{"compound": "Sb2Te3", "system": "sheet, +0.8% uniaxial strain along a shortest lattice vector", "method": "PET-OMat-S (machine-learned potential)", "lowest zone-centre optic mode frequency (negative when imaginary) [cm^-1]": 44.49}
{"compound": "nickel aluminum germanide Ni₂AlGe", "space_group": "Fm3̄m", "method": "PBE", "mean atomic volume [Å³/atom]": 12.4}
{"compound": "CdGeN2", "space_group": "P-6m2", "method": "LDA", "remark": "doubtful: it includes the strain energy of another functional's geometry", "formation enthalpy [eV per atom]": 0.91}
{"compound": "MoWAl2N4", "space_group": "P3m1", "system": "+1.5% uniaxial strain along [0001], other dimensions held", "method": "SevenNet-0 (machine-learned potential)", "strain energy [meV per atom]": 3.001, "uniaxial stress σ (positive in tension) [GPa]": 5.499}
{"compound": "In₂AlSb₂As", "space_group": "P3m1", "method": "PET-MAD-S 1.6 (machine-learned potential)", "remark": "without LO-TO splitting", "highest Γ-point phonon frequency [cm^-1]": 346}
{"compound": "1T-SnSe2", "space_group": "P-3m1", "system": "+2% biaxial strain in the (0001) plane", "experiment": "unstrained SnSe2 (CdI2 type, P-3m1): smallest direct gap = 1.62 eV (single crystal, 300 K, forbidden direct transitions, optical absorption edge)", "method": "vdW-DF", "remark": "doubtful: the gap is so narrow that the bands may be crossed or inverted", "calculated minimum direct energy gap [eV]": 0.179}
{"compound": "ordered Sn₀.₇₅Si₀.₂₅C", "space_group": "P4̄3m", "method": "PBE+D3", "hole effective mass (harmonic mean over directions) [m_e]": 0.514}
{"compound": "tin tungsten oxide SnWO₅", "space_group": "Pmn2₁", "system": "P = 9 GPa", "method": "r2SCAN", "longest center-to-vertex distance in the Sn coordination polyhedron [angstrom]": 2.027, "ΔV/V0 [%]": -4.444}
{"compound": "GeSc₂Se₂Te₂", "space_group": "C2", "method": "PET-OMat-S (machine-learned potential)", "maximum zone-centre vibrational frequency of the computational cell [cm^-1]": 260.4, "total-energy difference E − E(ordered Imm2) [meV per atom]": -3.015}
{"compound": "MoGeSi", "space_group": "I4mm", "system": "-0.75% axial strain in the [001] direction", "method": "PBE", "electronic density of states near the Fermi level (within about 0.2 eV) [states/eV per atom]": 0.109, "strain energy [meV per atom]": 0.807, "uniaxial stress σ (positive in tension) [GPa]": -2.635}
{"compound": "cobalt nickel silicide CoNi₃Si₈", "space_group": "Pmmm", "system": "P = 15 GPa", "method": "GFN1-xTB (tight binding)", "mean atomic volume [Å³/atom]": 13.1}
{"compound": "ordered In₀.₂₅Al₀.₇₅N", "space_group": "Pm", "system": "biaxially strained by +4.5% in the (001) plane", "method": "PBE", "a-axis lattice constant [angstrom]": 5.469, "b-axis length [angstrom]": 3.366, "lattice parameter c [angstrom]": 5.477, "mass per unit volume [g/cm^3]": 4.147, "mean nearest-neighbour distance [angstrom]": 1.953, "d_min(Al–first shell) [angstrom]": 1.871}
{"compound": "In₃As₂Sb", "space_group": "P3m1", "method": "PET-OMat-S (machine-learned potential)", "mean atomic volume [Å³/atom]": 31.9}
{"compound": "lanthanum scandium oxide LaScO₃", "space_group": "P6₃/mmc", "system": "+3% axial strain in the [0001] direction", "experiment": "unstrained LaScO3 (Pnma): band gap = 6.0 eV (onset of optical conductivity)", "method": "GW (G0W0 from PBE)", "calculated minimum direct energy gap [eV]": 5.260}
{"compound": "ordered Zr₀.₅Ti₀.₅O₂", "space_group": "P6₃mc", "experiment": "Zr0.5Ti0.5O2 (alloy, Pbcn): Young's modulus = 161 GPa (impulse excitation on ceramics of several porosities)", "method": "PBEsol", "Hill-averaged shear modulus GH [GPa]": 14.60, "Young's modulus E in the Hill approximation [GPa]": 41.53, "Poisson's ratio νH in the Hill approximation": 0.422, "longitudinal sound velocity vl (polycrystalline) [km/s]": 7.234, "polycrystalline transverse sound velocity [km/s]": 2.659, "Debye temperature from elastic constants [K]": 298.8}
{"compound": "W", "space_group": "Pm3̄n", "experiment": "volume = 16.42 Å³/atom (diffraction)", "method": "PBEsol", "mean atomic volume [Å³/atom]": 16.0}
{"compound": "AlBAsSb", "space_group": "R3m", "method": "rev-vdW-DF2", "electronic density of states near the Fermi level (within about 0.2 eV) [states/eV per atom]": 0.338}
{"compound": "AgIn2", "space_group": "R3m", "method": "rVV10", "electronic density of states near the Fermi level (within about 0.2 eV) [states/eV per atom]": 0.427}
{"compound": "h-BN", "system": "-1.6% axial strain in the [11̄00] direction", "experiment": "unstrained BN (hexagonal, P63/mmc): band gap = 6.4 eV (approximate)", "method": "HSE06@PBE", "remark": "doubtful: the k-points may have missed a band edge, or a crossing of bands", "calculated bandgap energy [eV]": 4.83}
{"compound": "ordered Ti₀.₂₅Zr₀.₅Hf₀.₂₅Si", "space_group": "Pmm2", "method": "MACE-MPA-0 (machine-learned potential)", "remark": "without LO-TO splitting", "highest Γ-point phonon frequency [cm^-1]": 352}
{"compound": "sodium lithium hydride NaLi₂H₃", "space_group": "P3̄m1", "system": "+2% axial strain in the [112̄0] direction", "method": "PBEsol", "lowest zone-centre optic mode frequency (negative when imaginary) [cm^-1]": 154.6, "orientationally averaged electronic relative permittivity εr,∞": 3.907}
{"compound": "ordered SrW₀.₅Mo₀.₅O₃", "space_group": "Fm3̄m", "method": "LDA+U", "electronic density of states near the Fermi level (within about 0.2 eV) [states/eV per atom]": 0.166, "max. atomic spin moment ms [Bohr magnetons]": 2.236}
{"compound": "trigonal Te", "experiment": "volume = 33.99 Å³/atom (diffraction)", "method": "PBE", "mean atomic volume [Å³/atom]": 34.9}
{"compound": "intermetallic LiNiAl₂", "space_group": "Fm3̄m", "method": "WC", "electronic density of states near the Fermi level (within about 0.2 eV) [states/eV per atom]": 0.250, "average electron speed at the Fermi level [10⁵ m/s]": 9.327}